In experiments on ZrV2 (Fd-3m), the volume is 17.23 Å³/atom (diffraction). According to DFT (r2SCAN), C15 ZrV2 has a volume of 16 Å^3/atom.